Simulation summary

At the r²SCAN level, MoTi₂ (Fmmm) shows a calculated band gap of 0.0 eV. Experimentally, N2 (Pa-3) has an optical gap of 8.5 eV (film, 6 K, VUV absorption). According to HSE06+D3, elemental nitrogen (Cmcm) has a calculated band gap of 9.5 eV. According to WC, NaGeH (P2₁/m) (in the NaSnH lattice) has a calculated band gap of 0.0 eV. According to HISS, GaBAsSb (P3m1) has a calculated band gap of 0.0 eV. According to HSE06, Ga₃InSc₄Sr₄ (I4mm) has a calculated band gap of 0.2 eV. At the HSE06 level, Y₂LaNC₂ (P3̄m1) (biaxial ε∥ = +2%, (0001) plane) shows a calculated band gap of 0.0 eV. According to HSE06, Sr2PbSiCl2 (C2/c) has a calculated band gap of 0.0 eV. According to r2SCAN+D3(BJ), ordered Hg₀.₈Zn₀.₂S (I4̄m2) (under uniaxial strain of +1% in the [100] direction) has a calculated band gap of 0.2 eV. Measurements on unstrained Sn (Fd-3m) find a band gap of 0 eV (at an unstated temperature). At the mBEEF level, alpha-elemental tin (Fd3̄m) (biaxial ε∥ = +2%, (111) plane) shows a calculated band gap of 0.0 eV. According to HSE06, Al₃GaN₃As (Amm2) has a calculated band gap of 0.0 eV. At the HSEsol level, SiGe3 (R-3m) shows a calculated band gap of 0.9 eV. According to LDA, PbRhY (P4/nmm) has a calculated band gap of 0.0 eV.